Relaxed structures from a DFT study of P on O's site in HfO2 (P42/nmc)

They can include metastable forms and reference structures, such as a clean host or a free molecule. Learned potentials proposed many of the starting structures, and made any amorphous part.

A periodic cell (Hf20O39P, charge +7), relaxed in r2SCAN with forces of up to 0.25 eV/Å left:
60
Lattice="3.5764 7.1528 -5.2019 3.5764 7.1528 5.2019 7.1528 -3.5764 -5.2019" pbc="T T T"
O 9.884 3.233 -8.298
O 9.881 5.705 -8.281
O 7.855 4.479 -7.434
Hf 6.067 4.52 -6.477
Hf 9.639 4.491 -6.311
O 9.786 2.624 -5.523
O 10.102 6.351 -5.543
O 6.784 -1.385 -5.414
O 6.245 2.764 -5.329
O 6.218 6.268 -5.257
O 7.941 0.965 -5.034
O 8.094 8.098 -4.977
O 11.856 8.21 -4.999
O 8.228 4.581 -4.825
P 6.509 -2.672 -4.271
Hf 11.679 6.19 -4.038
Hf 4.458 2.628 -3.916
Hf 7.907 2.75 -3.892
Hf 4.616 6.016 -3.884
O 4.558 8.063 -3.872
Hf 8.179 -0.616 -3.833
Hf 7.936 6.382 -3.772
Hf 7.964 9.826 -3.804
Hf 11.449 9.79 -3.731
O 9.752 2.686 -2.864
O 9.852 6.354 -2.874
O 2.791 2.577 -2.687
O 6.144 2.714 -2.69
O 9.728 9.754 -2.672
O 6.165 6.356 -2.588
O 6.223 9.824 -2.613
O 7.954 0.874 -2.399
O 4.339 4.568 -2.43
O 11.717 8.175 -2.402
O 7.976 11.624 -2.448
O 4.607 0.635 -2.315
O 7.897 4.544 -2.334
O 8.046 8.018 -2.334
Hf 9.843 4.516 -1.803
Hf 2.811 0.869 -1.366
Hf 6.085 4.47 -1.325
Hf 9.898 8.142 -1.324
Hf 6.231 11.489 -1.301
Hf 2.642 4.306 -1.192
Hf 6.322 1.077 -1.12
Hf 6.459 7.899 -1.066
O 10.417 3.248 -0.237
O 2.549 2.581 -0.076
O 4.487 7.93 -0.081
O 6.281 9.727 -0.1
O 6.389 2.831 -0.04
O 6.356 6.08 -0.001
O 7.908 11.548 0.141
O 4.367 4.381 0.173
O 8.157 7.906 0.247
O 8.481 4.458 0.493
Hf 4.372 6.214 1.216
Hf 7.828 6.219 1.525
O 6.109 6.302 2.542
O 4.497 8.102 2.524

A periodic cell (Hf20O39P, charge +5), relaxed in r2SCAN with forces of up to 0.50 eV/Å left:
60
Lattice="3.5764 7.1528 -5.2019 3.5764 7.1528 5.2019 7.1528 -3.5764 -5.2019" pbc="T T T"
O 9.796 3.195 -8.382
O 7.848 4.461 -7.522
Hf 9.847 4.486 -6.475
Hf 6.191 4.585 -6.383
O 9.648 2.639 -5.61
O 10.103 6.348 -5.623
O 6.259 2.72 -5.398
O 6.135 6.439 -5.312
O 7.94 0.869 -4.963
O 8.071 4.61 -4.969
O 8.163 8.133 -4.99
O 11.858 8.205 -4.987
O 4.393 4.457 -4.933
P 6.48 -2.659 -4.418
Hf 4.486 2.595 -4.026
Hf 7.953 2.749 -4.011
Hf 11.713 6.229 -4.008
Hf 7.98 6.382 -3.911
Hf 8.166 -0.797 -3.778
Hf 4.567 6.203 -3.825
Hf 8.031 9.81 -3.776
Hf 11.429 9.784 -3.737
O 6.216 -1.377 -3.164
O 9.794 2.648 -2.974
O 9.828 6.311 -3.001
O 6.093 2.724 -2.75
O 6.296 6.206 -2.751
O 2.871 2.668 -2.744
O 9.734 9.653 -2.698
O 6.313 9.973 -2.715
O 7.97 0.837 -2.383
O 7.926 4.392 -2.433
O 11.688 8.086 -2.396
O 4.614 0.624 -2.35
O 4.287 4.8 -2.3
O 7.985 7.982 -2.335
O 4.592 8.061 -2.291
O 8.084 11.654 -2.349
Hf 9.838 4.487 -1.878
Hf 2.794 0.908 -1.45
Hf 6.099 4.467 -1.435
Hf 9.847 8.013 -1.299
Hf 6.268 11.59 -1.304
Hf 6.324 1.08 -1.176
Hf 2.589 4.287 -1.157
Hf 6.26 7.914 -1.217
O 10.341 3.109 -0.422
O 10.205 5.898 -0.414
O 6.269 9.74 -0.189
O 2.427 2.455 -0.107
O 6.404 2.862 -0.09
O 6.301 6.086 -0.108
O 4.288 4.345 0.233
O 4.411 7.932 0.236
O 8.197 7.901 0.232
O 8.465 4.451 0.384
Hf 4.444 6.137 1.252
Hf 7.838 6.241 1.435
O 6.135 6.321 2.468
O 4.577 8.202 2.708

A periodic cell (Hf48O95P, charge +1), relaxed in r2SCAN:
144
Lattice="0 -7.1528 10.4038 7.1528 -10.7293 0 7.1528 10.7293 0" pbc="T T T"
O 8.162 -6.273 0.283
O 4.475 -6.238 0.316
O 4.654 -2.783 0.301
O 8.186 -2.683 0.31
O 11.619 -2.72 0.338
P 1.245 0.891 0.31
O 4.651 0.884 0.266
O 8.113 0.872 0.306
O 11.663 0.894 0.289
O 8.112 4.449 0.344
O 8.159 8.034 0.27
O 4.717 4.533 0.357
Hf 7.951 -4.435 1.287
Hf 4.353 -0.945 1.254
Hf 7.943 -0.916 1.335
Hf 11.506 -0.913 1.294
Hf 4.363 2.713 1.281
Hf 7.938 2.675 1.341
Hf 11.482 2.701 1.305
Hf 7.936 6.208 1.314
Hf 4.322 -4.49 1.37
Hf 11.522 -4.472 1.379
Hf 7.788 -7.797 1.51
Hf 0.632 -1.165 1.49
O 9.729 -7.95 2.285
O 6.173 -4.528 2.297
O 9.723 -4.55 2.339
O 2.547 -4.425 2.335
O 2.571 -1.032 2.259
O 9.754 -0.958 2.334
O 6.157 -0.922 2.313
O 6.165 2.62 2.333
O 9.739 2.631 2.317
O 6.191 6.229 2.344
O 13.2 -1.008 2.445
O 6.039 -7.965 2.467
O 4.316 0.875 2.849
O 7.901 -9.823 2.887
O 4.293 -6.191 2.9
O 4.381 -2.722 2.881
O 7.938 -2.715 2.876
O 7.942 0.829 2.892
O 11.526 0.866 2.868
O 4.399 4.456 2.935
O 7.91 -6.24 2.971
O 11.498 -2.816 2.958
O 0.752 -2.716 2.953
O 7.944 4.426 2.955
Hf 6.061 -6.197 3.929
Hf 9.742 -6.223 3.914
Hf 9.712 -2.689 3.909
Hf 2.59 -2.624 3.897
Hf 6.142 -2.646 3.873
Hf 6.109 0.894 3.859
Hf 9.73 0.868 3.887
Hf 2.545 0.959 3.874
Hf 6.108 -9.777 3.952
Hf 2.552 -6.23 3.979
Hf 13.255 -2.669 3.993
Hf 6.152 4.468 3.958
O 6.157 -11.565 4.946
O 9.735 -8.019 4.899
O 2.512 -4.413 4.893
O 6.132 -4.416 4.917
O 6.12 -0.895 4.89
O 9.887 -0.928 4.933
O 2.591 -0.81 4.883
O 6.3 2.651 4.944
O 9.703 2.657 4.872
O 6.181 -7.977 4.981
O 9.818 -4.452 4.95
O 13.423 -4.484 4.978
O 4.378 -6.214 5.45
O 4.431 -9.774 5.471
O 7.965 -9.777 5.488
O 11.642 -6.273 5.519
O 8.012 -6.199 5.518
O 8.028 -2.656 5.473
O 0.832 -2.58 5.496
O 4.332 -2.646 5.476
O 8.071 0.798 5.473
O 4.461 0.95 5.49
O 11.698 -2.7 5.567
O 8.057 4.477 5.686
Hf 8.108 2.584 6.435
Hf 8.091 -11.522 6.518
Hf 4.559 -7.999 6.51
Hf 8.082 -7.995 6.498
Hf 0.943 -4.354 6.455
Hf 4.553 -4.415 6.501
Hf 8.113 -4.431 6.516
Hf 4.527 -0.863 6.481
Hf 11.683 -0.843 6.473
Hf 11.696 -8.039 6.568
Hf 11.703 -4.484 6.573
Hf 8.13 -0.938 6.556
O 2.715 -7.762 7.426
O 6.286 -11.633 7.525
O 9.888 -11.577 7.509
O 6.328 -8.158 7.547
O 9.85 -8.053 7.505
O 2.717 -4.646 7.459
O 9.859 -4.411 7.535
O 6.33 -4.245 7.479
O 9.917 -0.915 7.548
O 6.305 -0.812 7.489
O 13.519 -4.662 7.597
O 6.361 2.856 7.578
O 4.492 -9.834 8.031
O 4.802 -6.215 7.956
O 8.115 -13.481 8.063
O 8.108 -9.896 8.114
O 8.07 -6.225 8.072
O 11.561 -6.244 8.089
O 11.724 -2.795 8.13
O 4.504 -2.622 8.06
O 8.117 -2.581 8.134
O 4.557 0.986 8.106
O 8.15 0.979 8.056
O 1 -6.251 9.004
Hf 3.087 -6.25 9.018
Hf 6.345 -13.427 9.117
Hf 2.757 -9.913 9.114
Hf 6.282 -9.863 9.077
Hf 9.89 -9.851 9.125
Hf 9.811 -6.264 9.125
Hf 6.292 -2.686 9.114
Hf 9.919 -2.701 9.118
Hf 2.739 -2.643 9.08
Hf 6.352 0.9 9.091
Hf 6.394 -6.302 9.215
Hf 13.248 -6.254 9.2
O 3.188 -8.134 9.902
O 3.191 -4.379 9.935
O 6.472 -11.661 10.072
O 9.939 -11.65 10.126
O 6.409 -8.099 10.132
O 9.931 -8.039 10.104
O 6.422 -4.472 10.097
O 9.909 -4.484 10.121
O 9.918 -0.912 10.146
O 6.436 -0.848 10.075
O 6.248 -15.151 10.235
O 13.387 -8.106 10.217

A periodic cell (Hf48O95P, charge +3), relaxed in r2SCAN:
144
Lattice="0 -7.1528 10.4038 7.1528 -10.7293 0 7.1528 10.7293 0" pbc="T T T"
P 0.994 0.771 0.03
O 8.072 -2.607 0.243
O 4.512 0.993 0.152
O 11.591 0.968 0.2
O 4.432 -6.168 0.265
O 8.233 -6.241 0.265
O 4.811 -2.739 0.344
O 11.627 -2.637 0.309
O 8.052 0.984 0.269
O 4.061 4.28 0.274
O 8.115 4.546 0.3
O 7.923 7.97 0.296
Hf 8.002 -4.386 1.236
Hf 4.466 -0.927 1.236
Hf 11.573 -0.815 1.245
Hf 11.561 -4.495 1.28
Hf 8.015 -0.839 1.288
Hf 8.06 2.767 1.332
Hf 11.585 2.778 1.257
Hf 4.426 -4.435 1.355
Hf 4.493 2.664 1.415
Hf 8.044 6.225 1.396
Hf 7.969 -7.812 1.459
Hf 0.762 -1.183 1.556
O 9.76 -4.598 2.289
O 6.253 -4.541 2.31
O 2.671 -1.024 2.26
O 9.822 -0.968 2.295
O 6.249 -0.884 2.293
O 9.83 2.648 2.302
O 6.237 6.188 2.3
O 6.158 -8.028 2.35
O 9.809 -8 2.386
O 2.656 -4.415 2.378
O 13.269 -1.037 2.417
O 6.276 2.646 2.359
O 8 -9.904 2.801
O 8.013 -2.729 2.825
O 11.603 0.83 2.816
O 4.429 0.882 2.815
O 7.98 -6.329 2.925
O 4.392 -6.243 2.87
O 11.553 -2.909 2.897
O 4.475 -2.707 2.892
O 8.048 0.838 2.861
O 4.493 4.438 2.855
O 0.845 -2.736 2.963
O 8.055 4.453 2.959
Hf 6.198 -9.851 3.883
Hf 9.834 -6.261 3.871
Hf 6.159 -6.25 3.897
Hf 2.705 -2.677 3.949
Hf 6.248 -2.704 3.873
Hf 9.781 -2.714 3.857
Hf 13.29 -2.711 3.943
Hf 9.827 0.839 3.863
Hf 2.636 0.929 3.855
Hf 6.249 0.862 3.88
Hf 6.23 4.475 3.93
Hf 2.678 -6.297 4.012
O 6.286 -11.627 4.931
O 6.197 -8.053 4.897
O 9.865 -8.049 4.924
O 6.186 -4.48 4.935
O 9.855 -4.482 4.923
O 13.53 -4.486 4.939
O 9.84 -0.956 4.898
O 6.228 -0.938 4.891
O 2.717 -0.837 4.884
O 9.804 2.599 4.891
O 6.345 2.667 4.919
O 2.668 -4.471 4.993
O 4.482 -9.891 5.416
O 8.055 -9.815 5.399
O 4.424 -6.283 5.449
O 11.665 -6.259 5.427
O 8.023 -2.727 5.434
O 4.537 0.91 5.447
O 8.041 -6.271 5.463
O 4.418 -2.687 5.481
O 11.7 -2.711 5.478
O 0.975 -2.638 5.501
O 8.02 0.809 5.451
O 8.143 4.441 5.721
Hf 4.573 -8.109 6.429
Hf 8.052 -11.558 6.464
Hf 8.073 -8.063 6.463
Hf 11.606 -8.049 6.472
Hf 4.496 -4.463 6.494
Hf 8.054 -4.503 6.46
Hf 11.588 -4.493 6.494
Hf 0.937 -4.388 6.485
Hf 8.039 -0.974 6.466
Hf 4.485 -0.874 6.452
Hf 11.658 -0.909 6.485
Hf 7.991 2.558 6.466
O 6.329 -8.345 7.428
O 9.858 -11.764 7.497
O 6.283 -11.702 7.489
O 9.82 -8.137 7.501
O 2.714 -7.963 7.453
O 13.429 -4.684 7.501
O 6.308 -4.406 7.537
O 9.789 -4.426 7.509
O 6.255 -0.927 7.49
O 9.834 -0.878 7.497
O 6.223 2.842 7.518
O 2.729 -4.736 7.634
O 4.783 -6.389 7.928
O 4.479 -9.911 8.041
O 8.021 -6.299 8.04
O 11.43 -6.243 7.981
O 8.064 -13.588 8.074
O 8.116 -9.981 8.061
O 4.457 -2.783 8.069
O 11.637 -2.731 8.056
O 8.079 -2.595 8.079
O 4.489 0.894 8.063
O 7.997 0.974 8.074
O 0.883 -6.49 8.788
Hf 3.075 -6.463 8.9
Hf 2.679 -9.892 8.972
Hf 6.28 -2.659 8.993
Hf 6.275 -13.37 9.052
Hf 6.297 -9.803 9.087
Hf 9.849 -9.722 9.088
Hf 9.743 -6.167 9.112
Hf 13.112 -6.173 9.051
Hf 9.866 -2.604 9.112
Hf 2.684 -2.504 9.066
Hf 6.361 -6.117 9.209
Hf 6.207 0.897 9.179
O 3.128 -8.211 9.972
O 6.154 -15.09 10.107
O 6.47 -11.661 10.061
O 9.888 -11.515 10.086
O 6.331 -7.967 10.063
O 9.846 -7.96 10.108
O 9.828 -4.398 10.105
O 6.017 -0.97 10.093
O 9.904 -0.796 10.137
O 13.361 -7.997 10.171
O 6.293 -4.333 10.189
O 2.116 -5.161 10.396

A periodic cell (Hf48O95P, atomic moments summing to 0.6 μB), relaxed in r2SCAN with forces of up to 0.11 eV/Å left:
144
Lattice="0 -7.1528 10.4038 7.1528 -10.7293 0 7.1528 10.7293 0" pbc="T T T"
O 4.546 -6.265 0.305
O 8.23 -6.23 0.301
O 4.658 -2.77 0.331
O 8.21 -2.685 0.331
O 11.721 -2.682 0.348
O 4.746 0.897 0.332
O 8.138 0.862 0.329
O 11.669 0.932 0.277
O 8.136 4.466 0.308
O 8.189 8.062 0.317
P 1.366 0.87 0.398
O 4.748 4.528 0.366
Hf 4.38 -0.912 1.236
Hf 7.966 -4.43 1.316
Hf 11.518 -0.854 1.262
Hf 4.374 2.7 1.267
Hf 7.95 2.68 1.307
Hf 11.497 2.692 1.319
Hf 7.957 6.227 1.29
Hf 4.367 -4.498 1.363
Hf 11.538 -4.456 1.374
Hf 7.956 -0.912 1.355
Hf 7.824 -7.777 1.459
Hf 0.649 -1.143 1.554
O 9.735 -8.005 2.275
O 6.201 -4.575 2.306
O 9.737 -4.572 2.338
O 2.569 -4.466 2.33
O 2.62 -1.073 2.265
O 9.787 -0.983 2.323
O 6.166 -0.946 2.337
O 6.186 2.608 2.323
O 9.744 2.637 2.31
O 6.221 6.226 2.328
O 6.09 -8.012 2.429
O 13.175 -1.034 2.46
O 4.331 -6.235 2.89
O 4.412 -2.803 2.916
O 7.953 -2.733 2.889
O 4.326 0.845 2.875
O 7.96 0.808 2.918
O 11.528 0.872 2.874
O 4.411 4.435 2.92
O 7.953 4.414 2.878
O 7.904 -9.996 3.023
O 7.946 -6.283 2.979
O 11.506 -2.891 2.977
O 0.772 -2.72 2.989
Hf 2.556 -6.251 3.914
Hf 9.778 -6.262 3.925
Hf 6.104 -6.248 3.929
Hf 2.622 -2.698 3.908
Hf 6.165 -2.652 3.91
Hf 9.729 -2.697 3.92
Hf 2.561 0.877 3.925
Hf 6.115 0.889 3.861
Hf 9.737 0.891 3.922
Hf 6.183 4.439 3.918
Hf 6.11 -9.859 3.972
Hf 13.256 -2.718 4.002
O 9.74 -8.068 4.9
O 2.629 -4.476 4.908
O 6.197 -4.45 4.909
O 2.596 -0.906 4.907
O 6.22 -0.879 4.919
O 9.825 -0.918 4.924
O 6.228 2.646 4.933
O 9.784 2.686 4.868
O 6.198 -11.63 4.992
O 6.226 -8.052 4.968
O 9.804 -4.478 4.951
O 13.331 -4.53 4.958
O 4.445 -9.831 5.487
O 4.484 -6.255 5.457
O 11.554 -6.3 5.507
O 8.012 -6.244 5.533
O 0.839 -2.703 5.54
O 4.439 -2.65 5.487
O 8.03 -2.676 5.483
O 11.627 -2.696 5.545
O 4.421 0.894 5.486
O 8.101 0.892 5.526
O 8.018 4.471 5.495
O 8.02 -9.843 5.562
Hf 8.075 -11.629 6.526
Hf 11.632 -8.078 6.526
Hf 4.579 -8.039 6.493
Hf 8.068 -8.044 6.511
Hf 0.919 -4.478 6.532
Hf 4.572 -4.457 6.465
Hf 8.078 -4.463 6.516
Hf 11.622 -4.507 6.514
Hf 4.523 -0.888 6.533
Hf 8.089 -0.91 6.499
Hf 11.654 -0.89 6.54
Hf 8.077 2.675 6.512
O 2.759 -7.868 7.393
O 2.762 -4.519 7.437
O 6.29 -11.672 7.55
O 9.863 -11.611 7.52
O 9.836 -8.028 7.52
O 9.836 -4.428 7.544
O 6.31 -4.265 7.488
O 9.844 -0.822 7.534
O 6.317 -0.741 7.497
O 6.258 2.76 7.545
O 6.314 -8.136 7.567
O 13.4 -4.473 7.551
O 4.724 -6.207 7.986
O 8.104 -13.48 8.115
O 4.516 -9.883 8.058
O 8.093 -9.893 8.142
O 0.917 -6.205 8.125
O 8.055 -6.216 8.102
O 11.607 -6.217 8.092
O 8.097 -2.572 8.1
O 11.633 -2.647 8.113
O 4.537 -2.546 8.083
O 4.502 0.947 8.111
O 8.121 1.092 8.135
Hf 2.876 -6.234 8.87
Hf 6.277 -13.413 9.085
Hf 2.748 -9.871 9.114
Hf 6.278 -9.869 9.108
Hf 9.862 -9.849 9.133
Hf 9.828 -6.246 9.116
Hf 13.378 -6.233 9.084
Hf 6.298 -2.673 9.123
Hf 9.851 -2.677 9.122
Hf 2.748 -2.638 9.08
Hf 6.306 0.937 9.105
Hf 6.334 -6.306 9.211
O 3.253 -8.085 9.852
O 3.219 -4.393 9.902
O 6.458 -11.661 10.099
O 10.015 -11.627 10.13
O 6.427 -8.108 10.145
O 9.961 -8.035 10.095
O 6.463 -4.464 10.08
O 9.896 -4.461 10.123
O 9.944 -0.9 10.142
O 6.47 -0.836 10.065
O 6.361 -15.178 10.172
O 13.455 -8.015 10.197

A periodic cell (Hf48O95P, charge +2, atomic moments summing to 0.7 μB), relaxed in r2SCAN:
144
Lattice="0 -7.1528 10.4038 7.1528 -10.7293 0 7.1528 10.7293 0" pbc="T T T"
O 8.191 -6.123 0.248
O 4.612 0.924 0.219
O 11.704 0.972 0.224
O 4.525 -6.231 0.29
O 4.612 -2.737 0.278
O 11.75 -2.656 0.342
O 8.191 -2.624 0.269
O 8.122 0.883 0.276
O 4.575 4.488 0.288
O 8.147 4.456 0.314
O 8.116 8.006 0.276
P 1.182 0.865 0.36
Hf 4.394 -0.92 1.234
Hf 11.57 -0.82 1.238
Hf 4.383 -4.466 1.333
Hf 11.573 -4.443 1.319
Hf 7.976 -4.341 1.298
Hf 7.985 -0.882 1.338
Hf 4.348 2.717 1.303
Hf 7.976 2.693 1.325
Hf 11.532 2.746 1.32
Hf 7.979 6.182 1.318
Hf 7.852 -7.681 1.407
Hf 0.686 -1.224 1.577
O 2.629 -1.135 2.245
O 9.694 -8.064 2.288
O 9.76 -4.56 2.291
O 2.606 -4.495 2.328
O 6.213 -4.53 2.3
O 9.827 -0.979 2.298
O 6.191 -0.923 2.304
O 6.186 2.578 2.292
O 9.781 2.584 2.295
O 6.219 6.069 2.304
O 6.153 -8.004 2.404
O 13.204 -1.098 2.456
O 4.331 0.838 2.828
O 11.593 0.86 2.827
O 7.933 -10.047 2.908
O 4.359 -6.269 2.873
O 7.962 -6.235 2.947
O 4.44 -2.764 2.877
O 7.984 -2.703 2.853
O 7.991 0.802 2.88
O 4.394 4.354 2.893
O 7.996 4.365 2.94
O 11.557 -2.952 2.981
O 0.78 -2.8 2.96
Hf 6.146 0.902 3.832
Hf 6.165 -9.793 3.936
Hf 6.128 -6.202 3.921
Hf 9.78 -6.207 3.909
Hf 9.777 -2.68 3.882
Hf 2.662 -2.631 3.894
Hf 6.192 -2.64 3.88
Hf 9.79 0.878 3.874
Hf 2.569 0.966 3.888
Hf 6.172 4.478 3.91
Hf 2.608 -6.226 3.966
Hf 13.282 -2.652 4.024
O 6.201 -8 4.946
O 9.747 -8.001 4.893
O 2.585 -4.415 4.907
O 6.157 -4.418 4.908
O 9.826 -4.446 4.938
O 6.155 -0.875 4.891
O 9.917 -0.926 4.903
O 2.634 -0.827 4.876
O 6.303 2.652 4.923
O 9.757 2.658 4.871
O 6.192 -11.559 4.973
O 13.442 -4.489 4.951
O 4.44 -9.787 5.445
O 4.411 -6.221 5.43
O 8.025 -2.643 5.446
O 8.012 -9.778 5.475
O 11.64 -6.255 5.466
O 7.992 -6.194 5.495
O 0.85 -2.581 5.486
O 4.373 -2.634 5.458
O 8.092 0.814 5.461
O 4.447 0.962 5.461
O 11.706 -2.685 5.552
O 8.091 4.486 5.653
Hf 0.951 -4.353 6.435
Hf 4.513 -0.846 6.448
Hf 8.102 2.597 6.417
Hf 8.093 -11.529 6.516
Hf 4.546 -8.009 6.473
Hf 8.08 -7.992 6.479
Hf 11.701 -8.021 6.533
Hf 11.68 -4.478 6.533
Hf 4.534 -4.415 6.476
Hf 8.093 -4.416 6.488
Hf 8.088 -0.924 6.537
Hf 11.665 -0.841 6.478
O 2.71 -7.759 7.427
O 6.284 -11.625 7.537
O 9.901 -11.538 7.497
O 6.318 -8.148 7.52
O 9.851 -8.073 7.484
O 2.703 -4.694 7.467
O 9.845 -4.385 7.518
O 6.325 -4.254 7.464
O 9.885 -0.873 7.521
O 6.274 -0.849 7.501
O 6.366 2.966 7.542
O 13.517 -4.658 7.554
O 4.8 -6.2 7.934
O 4.474 -9.808 8.024
O 8.074 -6.225 8.048
O 11.526 -6.213 8.023
O 4.463 -2.692 8.046
O 8.132 -13.45 8.057
O 8.093 -9.882 8.096
O 11.714 -2.758 8.107
O 8.104 -2.569 8.108
O 4.59 1.048 8.094
O 8.1 1.011 8.069
Hf 3.118 -6.244 8.977
Hf 6.333 -13.344 9.091
Hf 2.733 -9.882 9.102
Hf 6.269 -9.817 9.061
Hf 9.888 -9.79 9.061
O 1.011 -6.275 9.109
Hf 9.803 -6.217 9.107
Hf 13.214 -6.193 9.101
Hf 6.273 -2.677 9.063
Hf 9.898 -2.68 9.1
Hf 2.748 -2.614 9.127
Hf 6.404 -6.265 9.192
Hf 6.328 0.916 9.166
O 3.107 -8.083 9.927
O 2.936 -4.435 10.035
O 6.408 -11.597 10.097
O 10.023 -11.562 10.083
O 6.367 -8.06 10.13
O 9.993 -7.998 10.079
O 9.909 -4.456 10.113
O 6.426 -4.446 10.079
O 6.362 -0.879 10.093
O 9.934 -0.891 10.121
O 6.364 -15.114 10.17
O 13.456 -7.994 10.223

A periodic cell (Hf48O95P, charge +5), relaxed in r2SCAN:
144
Lattice="0 -7.1528 10.4038 7.1528 -10.7293 0 7.1528 10.7293 0" pbc="T T T"
O 4.46 0.893 0.237
O 4.679 -6.28 0.321
O 8.007 -6.161 0.303
O 4.3 -2.597 0.332
O 8.181 -2.587 0.302
O 11.93 -2.592 0.309
O 8.061 0.881 0.261
O 4.29 4.367 0.298
O 8.15 4.374 0.275
O 7.934 7.995 0.29
P 6.52 -9.694 0.575
O 12.09 0.945 0.589
Hf 11.602 -4.517 1.289
Hf 4.431 -4.416 1.333
Hf 4.459 -0.846 1.35
Hf 4.464 2.639 1.346
Hf 7.949 2.639 1.347
Hf 8.015 6.157 1.307
Hf 8.035 -4.365 1.355
Hf 7.957 -0.861 1.383
Hf 8.155 -7.829 1.493
Hf 0.983 -1.093 1.459
Hf 11.484 -0.993 1.476
Hf 11.44 2.842 1.51
O 6.221 -7.915 2.266
O 6.243 -4.568 2.34
O 9.828 -4.396 2.345
O 13.404 -0.801 2.265
O 6.208 2.703 2.348
O 6.246 6.436 2.272
O 9.918 -7.945 2.447
O 2.627 -4.462 2.362
O 2.741 -0.945 2.44
O 6.201 -0.912 2.383
O 9.722 -0.875 2.424
O 9.681 2.733 2.447
O 8.112 -9.777 2.931
O 4.362 -6.279 2.917
O 8.083 -6.271 2.919
O 4.478 -2.785 2.913
O 7.977 -2.699 2.898
O 0.902 -2.578 2.92
O 11.562 -2.549 2.911
O 4.443 0.894 2.878
O 7.972 0.896 2.894
O 7.945 4.548 2.864
O 4.491 4.607 2.869
O 11.549 0.96 2.99
Hf 6.262 -9.863 3.934
Hf 2.547 -6.242 3.937
Hf 6.22 -6.24 3.894
Hf 13.375 -2.706 3.902
Hf 9.896 -6.257 3.954
Hf 2.705 -2.688 3.953
Hf 6.226 -2.675 3.965
Hf 9.768 -2.664 3.953
Hf 2.689 0.858 3.987
Hf 6.207 0.877 3.971
Hf 9.758 0.893 3.977
Hf 6.21 4.461 3.966
O 6.239 -11.624 4.934
O 6.254 -8.054 4.91
O 13.261 -4.449 4.851
O 6.139 2.66 4.91
O 9.837 -8.063 4.994
O 2.646 -4.484 4.998
O 6.251 -4.47 4.957
O 9.829 -4.457 4.965
O 2.65 -0.921 5.005
O 6.241 -0.91 4.987
O 9.781 -0.874 4.993
O 9.797 2.703 5.013
O 8.023 -9.856 5.512
O 4.46 -9.836 5.539
O 4.494 -6.257 5.477
O 8.035 -6.262 5.481
O 11.56 -6.27 5.495
O 0.861 -2.702 5.49
O 4.441 -2.692 5.501
O 8.047 -2.684 5.493
O 11.552 -2.634 5.495
O 4.42 0.839 5.503
O 8.023 0.896 5.497
O 7.982 4.467 5.454
Hf 11.53 -4.406 6.443
Hf 8.049 -11.644 6.514
Hf 8.02 -8.051 6.474
Hf 11.521 -8.103 6.471
Hf 4.52 -8.039 6.484
Hf 4.527 -4.487 6.494
Hf 8.031 -4.482 6.484
Hf 1.042 -4.435 6.513
Hf 8.08 -0.904 6.529
Hf 11.616 -0.87 6.542
Hf 8.188 2.648 6.512
Hf 4.436 -0.933 6.572
O 13.418 -4.576 7.319
O 6.266 2.686 7.432
O 6.264 -11.739 7.585
O 9.796 -11.708 7.586
O 2.784 -8.108 7.611
O 6.267 -8.104 7.553
O 9.755 -8.096 7.58
O 9.773 -4.462 7.575
O 2.793 -4.423 7.613
O 6.271 -4.431 7.556
O 9.85 -0.918 7.585
O 6.27 -0.817 7.575
O 1.082 -6.27 7.944
O 4.547 -6.267 8.044
O 11.491 -6.304 8.049
O 8.027 -13.545 8.128
O 4.492 -9.92 8.145
O 8.042 -9.908 8.113
O 7.993 -6.265 8.061
O 11.657 -2.805 8.128
O 4.496 -2.614 8.119
O 8.055 -2.641 8.091
O 4.457 0.905 8.104
O 8.066 0.937 8.114
Hf 13.428 -6.261 8.377
Hf 2.812 -6.262 9.047
Hf 6.268 -13.237 9.139
Hf 6.272 -9.768 9.084
Hf 9.815 -9.767 9.127
Hf 6.269 -6.276 9.142
Hf 9.729 -6.252 9.059
Hf 6.282 -2.778 9.066
Hf 2.687 -2.671 9.145
Hf 9.839 -2.727 9.114
Hf 6.261 0.674 9.08
Hf 2.7 -9.831 9.156
O 6.623 -15.584 9.954
O 9.959 -11.553 10.139
O 13.947 -7.432 10.078
O 6.234 -1.052 10.142
O 6.252 -11.486 10.173
O 6.251 -8.048 10.187
O 2.441 -7.905 10.237
O 10.092 -7.939 10.197
O 2.388 -4.65 10.246
O 10.057 -4.57 10.21
O 6.259 -4.495 10.17
O 9.885 -0.938 10.157
